DFT results

| Crystal | Symmetry | Case | Method | Result | lab value |
|---|---|---|---|---|---|
| TaWAs₂ | Pmm2, no. 25 | -1.5% [001] uniaxial strain | PET-OMAD-S (machine-learned potential) | energy relative to the unstrained cell 1.910 meV/atom; uniaxial stress, positive in tension -2.526 GPa | - |
| V₃S₂Se₄ | - | 2D form, lattice fixed to that of Sn₃S₂Se₄ | DFT-LDA | calculated band gap 0.00 eV | - |
| ordered SrZr₀.₅Ti₀.₅O₃ | I4/m, no. 87 | +0.75% biaxial strain parallel to (100) | PET-MAD-S 1.6 (machine-learned potential) | energy relative to the unstrained cell 1.511 meV/atom; mean in-plane stress, positive in tension 2.441 GPa | - |
| In₄GaAlP₆ | Cm, no. 8 | - | PET-OMAD-S (machine-learned potential) | volume 23.6 Å³ per atom | - |
| Co5Ge2Si3 | P4/mmm | +1% biaxial strain in the (001) plane, other dimensions held | DFT (PBE) | mean distance to the nearest neighbour 2.438 Å; shortest distance from Ge to its first shell of neighbours 2.542 Å; longest distance from Ge to its first shell of neighbours 3.155 Å | - |
| WVC₂ | Pmm2, no. 25 | - | DFT (PBE) | formation energy -0.14 eV per atom | - |
| NbMo | Pm-3m, no. 221 | - | DFT (PBEsol) | resistivity times mean free path, ρλ (mean over directions) 6.463 10⁻¹⁶ Ω m² | - |
| 2H-ScCuO₂ | - | - | DFT (PBE) | volume 13.1 Å³ per atom | volume = 12.79 Å³/atom (300 K, diffraction) |